Calculated properties

We ran AM05 on TiS2 (space group P-3m1) (uniaxial [1-100] strain of +2.4%, laterally clamped) and found that its average band velocity magnitude at E_F is 3.141 10⁵ m/s.

We ran DFT (PBEsol) on alpha-Ti (biaxially strained by +0.5% in the (0001) plane) and found that its mean atomic volume is 16.8 Å^3/atom. Measurements on unstrained Ti (P63/mmc) find a volume of 17.64 Å³/atom (diffraction).

When InAl2BSb4 (space group R3m) is calculated with r2SCAN+D3(BJ)-ATM, the formation enthalpy is 0.08 eV per atom.

When B20 MnSi (space group P213) is calculated with DFT (PBEsol), the magnetic moment is 0.49 μB per atom. Experimentally, MnSi (P213) has a saturation moment per atom of 0.2 μB (below Curie temperature).

We ran DFT (PBEsol) on K2NaAlF6 (space group Fm-3m) (+1% biaxial strain in the (110) plane) and found that its ε_s is 7.5.

We ran PET-OMAD-S (machine-learned potential) on In2CTe (space group R-3m) (at 0.5 gigapascals) and found that its mean atomic volume is 19.8 Å^3/atom.

When Sr2SnS4 (space group Ama2) is calculated with DFT (PBEsol), the CBM effective mass is 0.41 m_e.

We ran DFT (PBE) on a sheet of WSTe (remark: doubtful) and found that its E_vac − E_VBM is 4.29 eV.

When SiGe3 (space group P-6m2) (-1% uniaxial strain along [1-100]) is calculated with DFT (PBEsol), the average lateral strain is 0.222 %.

When HfTi3Si4 (space group Pm) (uniaxial [100] strain of -4.5%, laterally clamped) is calculated with PET-OMat-S (machine-learned potential), the E_strained − E_unstrained is 32.98 meV/atom and the σ_uniaxial (tensile > 0) is -15.77 GPa.

When Y3Fe8Ga3Sn (space group P63mc) is calculated with DFT (PBE), the unit cell dimension a is 8.745 angstrom and the lattice constant c is 7.321 angstrom.

When an isolated sheet of Hf2ZrTiS8 is calculated with LAK, the E_vac − E_VBM is 6.75 eV.

When CaSbBr (space group Fmmm) is calculated with SevenNet-0 (machine-learned potential), the mean atomic volume is 30.3 Å^3/atom.

When HfSnS4 (space group R-3m) is calculated with SevenNet-0 (machine-learned potential), the wavenumber of the lowest-lying optical phonon at the Brillouin zone centre (negative if imaginary) is 55.31 1/cm.

We ran r2SCAN+rVV10 on GaBNP (space group P3m1) and found that its N(E) within ~0.2 eV of E_F is 0.136 states/eV per atom.

When Pt2Al3 (space group P-3m1) (at 16 gigapascals) is calculated with PET-OMat-S (machine-learned potential), the mean atomic volume is 14.9 Å^3/atom.

When K3NbO8 (space group I-42m) is calculated with DFT (PBEsol) (remark: doubtful), the directional harmonic mean hole mass ⟨1/m_h*⟩⁻¹ is 3.913 m_e.

We ran DFT (PBEsol) on Ru2Ni2CuAl5 (space group P2/m) (-2.4% strain applied along the [001] axis) (remark: doubtful) and found that its σ_uniaxial (tensile > 0) is -4.803 GPa.

When BAs (space group P63/mmc) (-0.5% biaxial strain in the (0001) plane) is calculated with DFT-LDA, the E_strained − E_unstrained is 1.405 meV/atom and the average in-plane normal stress (+ tensile, − compressive) is -2.491 GPa.

When Fe3Ni5 (space group Pmm2) (+1% biaxial strain in the (001) plane) is calculated with DFT (PBE), the magnetic moment is 1.37 μB per atom.

We ran DFT-LDA on GaAlN2 (space group P3m1) (biaxially strained by +0.75% in the (11-20) plane) and found that its CBM effective mass is 0.24 m_e.

When Cu2AuAg (space group Pmm2) (+1% biaxial strain in (001), no Poisson relaxation) is calculated with DFT (PBEsol), the average nearest-neighbor distance is 2.708 angstrom, the shortest Ag–neighbor distance in the first coordination shell is 2.719 angstrom and the maximum distance from Ag to its first-shell neighbors is 2.783 angstrom.

We ran DFT (PBEsol) on Nb2WMo2 (space group C2/m) (+2.4% strain applied along the [010] axis) and found that its N(E) within ~0.2 eV of E_F is 0.534 states/eV per atom, its E_strained − E_unstrained is 6.443 meV/atom and its σ_uniaxial (tensile > 0) is 5.627 GPa.

When K2TaSbO6 (space group P4/mmm) (at 10 gigapascals) is calculated with DFT (PBE) (remark: doubtful), the calculated E_gap is 1.13 eV.

We ran r2SCAN+D3(BJ) on covellite CuS (space group P6_3/mmc) and found that its unit cell dimension a is 3.749 angstrom, its lattice constant c is 16.20 angstrom, its crystal density is 4.830 g cm⁻³, its average nearest-neighbor distance is 2.174 angstrom and its minimum distance from Cu to any other atom is 2.164 angstrom. Experimentally, it has a = 3.792, c = 16.34 Å (covellite) and a density of 4.7 g/cm³ (covellite).

When corundum-type Cr2O3 (biaxially strained by -1% in the (10-10) plane) is calculated with r2SCAN+rVV10, the magnetic moment is 0.00 μB per atom.

We ran rigid-ion Morse (force field) on SrTiO3 (space group R3m) (remark: doubtful) and found that its longitudinal acoustic velocity (polycrystalline average) is 7.675 km s⁻¹, its transverse elastic wave velocity in the polycrystal is 4.367 km s⁻¹ and its θ_D from elastic constants is 630.0 K. In the lab, SrTiO3 (Pm-3m) shows a Debye temperature of 515 K (from heat capacity below 9 K, on a single crystal). In the lab, SrTiO3 (perovskite, Pm-3m) shows a transverse speed of sound of 4.77 km/s (isotropic aggregate). In the lab, SrTiO3 (perovskite, cubic, Pm-3m) shows a longitudinal speed of sound of 8.029 km/s (298 K, Hill average of single-crystal constants, ultrasonic pulse).

When Ba2InSbSe5 (space group Cmc21) (-3% biaxial strain in the (001) plane) is calculated with CHGNet 0.3.0 (machine-learned potential), the mean atomic volume is 31.3 Å^3/atom. In the lab, unstrained Ba2InSbSe5 (Cmc21) shows a volume of 29.56 Å³/atom (153 K, diffraction).

We ran SCAN on Na3Hg (space group Fm-3m) (at 6 GPa) and found that its calculated E_gap is 0.00 eV.

We ran DFT (r2SCAN) on hexagonal WO3 (space group P6/mmm) and found that its shear modulus (VRH average) is 121.9 GPa, its Young's modulus E in the Hill approximation is 302.7 GPa, its elastic stiffness coefficient c11 is 405.7 GPa, its elastic stiffness coefficient c12 is 97.44 GPa, its elastic stiffness coefficient c13 is 38.59 GPa and its elastic stiffness coefficient c33 is 610.7 GPa.

When TaSbV2O10 (space group P4) (biaxially strained by +1.6% in the (001) plane) is calculated with RPBE (remark: doubtful), the CBM effective mass is 1.21 m_e.

When In3Ga2Al3N8 (space group P3m1) is calculated with DFT (PBE), the unit cell dimension a is 3.310 angstrom, the lattice constant c is 21.69 angstrom, the crystal density is 5.462 g cm⁻³ and the average nearest-neighbor distance is 1.975 angstrom.